DFT results

Compound & Space group & lab value & Method & Result \\
\hline
MoO3 & Pmc21 & MoO3 (Pnma): band gap = 2.9 eV; MoO3 (orthorhombic alpha-MoO3, Pnma): smallest direct gap = 3.2 eV (nanostructure, diffuse reflectance spectroscopy) & DFT-HSE06 & theoretical minimum direct band gap 3.09 eV; theoretical band gap including spin-orbit coupling 3.09 eV \\
ThTeSe2 & Pm & - & DFT-HSE06 & theoretical minimum direct band gap 1.35 eV; theoretical band gap including spin-orbit coupling 1.16 eV \\
IrP2 & C2/c & - & DFT-HSE06 & theoretical minimum direct band gap 1.76 eV \\
BaTa2O6 & C2/m & BaTa2O6 (hexagonal, P6/mmm): density = 7.65 g/cm³ (experimental density); BaTa2O6 (orthorhombic): band gap = 4.1 eV; BaTa2O6 (tetragonal, P4/mbm): band gap = 3.8 eV & r2SCANh & theoretical minimum direct band gap 5.52 eV; theoretical band gap including spin-orbit coupling 5.38 eV; mass density 7.04 g/cc; ΔE vs. competing phases 66 meV atom⁻¹ \\
Mg2Ti3O8 & P-1 & - & PBE0 & theoretical minimum direct band gap 5.39 eV; mass density 3.91 g/cc; ΔE vs. competing phases 45 meV atom⁻¹ \\
LiLuF4 & P4/nbm & LiLuF4 (scheelite, I41/a): band gap = 10.4 eV (single crystal) & DFT-HSE06 & theoretical minimum direct band gap 9.60 eV \\
Mg3W2Mo3N10 & R3m & - & DFT-HSE06 & theoretical minimum direct band gap 1.28 eV \\
GaAlN2 & R3m & - & DFT-HSE06 & theoretical minimum direct band gap 4.01 eV; theoretical band gap including spin-orbit coupling 4.00 eV \\
Li3Ba2NbP4 & P-3m1 & - & DFT-HSE06 & theoretical minimum direct band gap 0.79 eV; mass density 3.51 g/cc; ΔE vs. competing phases 85 meV atom⁻¹ \\
YCuO3 & Pnma & - & r2SCAN+U & theoretical minimum direct band gap 0.59 eV; theoretical band gap including spin-orbit coupling 0.57 eV \\
pyrite-type SnN2 & - & - & DFT-HSE06 & theoretical minimum direct band gap 2.61 eV \\
Hf2ZrO6 & I41/amd & - & r2SCAN0 & theoretical minimum direct band gap 7.02 eV; mass density 7.19 g/cc; ΔE vs. competing phases 41 meV atom⁻¹ \\
CaMg18BeSe19S & P3m1 & - & DFT-HSE06 & theoretical minimum direct band gap 1.77 eV \\
CuTcO4 & I-4 & - & r2SCAN+U & theoretical minimum direct band gap 1.54 eV; theoretical band gap including spin-orbit coupling 1.48 eV \\
Cd5OS4 & I-4m2 & - & DFT-HSE06 & theoretical minimum direct band gap 1.74 eV \\
β-TeO2 & Pbca & optical gap = 3.7 eV (optical absorption) & DFT-HSE06 & theoretical minimum direct band gap 3.44 eV; theoretical band gap including spin-orbit coupling 3.40 eV \\
Ga4Sb3As & P-43m & GaAs0.25Sb0.75 (alloy, F-43m): band gap = 0.68 eV (polycrystal, 300 K, optical) & DFT-HSE06 & theoretical minimum direct band gap 0.71 eV \\
CaAlGeN3 & Cc & - & DFT-HSE06 & theoretical minimum direct band gap 4.68 eV; theoretical band gap including spin-orbit coupling 4.68 eV \\
pyrite-type PtP2 & Pa-3 & density = 9.25 g/cm³ (pyrite type, 298 K) & DFT-HSE06 & theoretical minimum direct band gap 2.18 eV; mass density 9.25 g/cc; ΔE vs. competing phases -372 meV atom⁻¹ \\
Ca3Hf2O7 & Cmc2_1 & - & DFT-HSE06 & theoretical minimum direct band gap 6.26 eV; mass density 6.12 g/cc; ΔE vs. competing phases 16 meV atom⁻¹ \\
CdGe2Te2Br2 & P-3m1 & - & DFT-HSE06 & theoretical minimum direct band gap 1.05 eV \\
BaTaNbO6 & P3 & - & r2SCANh & theoretical minimum direct band gap 5.33 eV; theoretical band gap including spin-orbit coupling 5.28 eV; mass density 6.00 g/cc; ΔE vs. competing phases 15 meV atom⁻¹ \\
PtSbAs & Pca21 & - & r2SCANh & theoretical minimum direct band gap 0.96 eV; mass density 10.72 g/cc; ΔE vs. competing phases 25 meV atom⁻¹ \\
Li2CaTiO4 & I-42m & - & DFT-HSE06 & theoretical minimum direct band gap 6.40 eV; mass density 3.07 g/cc; ΔE vs. competing phases 15 meV atom⁻¹ \\
Cs4Mg2CdZn3Te8 & C2 & - & DFT-r2SCAN & theoretical minimum direct band gap 2.65 eV \\
ScBr2F & Immm & - & DFT-HSE06 & theoretical minimum direct band gap 4.25 eV \\
Zn2InSbO6 & R3 & - & DFT-HSE06 & theoretical minimum direct band gap 3.17 eV; mass density 6.75 g/cc \\
Cu2MgTiO4 & P2/m & - & DFT-r2SCAN & theoretical minimum direct band gap 1.13 eV \\
BaSnSeS2 & Pnma & - & HSE06+D3 & theoretical minimum direct band gap 1.47 eV; theoretical band gap including spin-orbit coupling 1.34 eV; mass density 5.41 g/cc; ΔE vs. competing phases 18 meV atom⁻¹ \\
rutile TiO2 & - & smallest direct gap = 3.2 eV (rutile), density = 4.26 g/cm³ (rutile, 298 K) & r2SCANh & theoretical minimum direct band gap 3.10 eV; mass density 4.29 g/cc; ΔE vs. competing phases 15 meV atom⁻¹ \\
Mg2NiO3 & P-3m1 & - & DFT-HSE06 & theoretical minimum direct band gap 5.36 eV \\
BeB2CN4 & P1 & - & DFT-HSE06 & theoretical minimum direct band gap 4.26 eV \\